Computed values

Task: estimate the PBEsol result for trigonal N6 Ta2 Ti1 V3 [P3m1].
Answer: elastic constant C33 875.0 GPa, elastic constant C44 226.1 GPa, Poisson's ratio (Hill average) 0.214, longitudinal speed of sound in a polycrystal 8.282 km/s, transverse speed of sound in a polycrystal 4.997 km/s and elastic Debye temperature 780.6 K

Q: What does PET-OMat-S (machine-learned potential) give for tetragonal Ge1 P4 Si1 Zn2 [I-42m]?
A: The volume is 19.9 Å³ per atom.

Q: What does MACE-MPA-0 (machine-learned potential) give for tetragonal Ga1 O1 Se2 Y1 [P4/nmm] (in the unit cell of YInOSe2) (remark: without LO-TO splitting)?
A: The highest zone-center phonon is 452 cm⁻¹.

Task: estimate the r2SCAN result for chalcopyrite AGS ((110) in-plane biaxial strain of +1.5%).
Answer: volume 21.9 Å³ per atom
When unstrained AgGaS2 (I-42d) is measured, the volume is 21.15 Å³/atom (diffraction).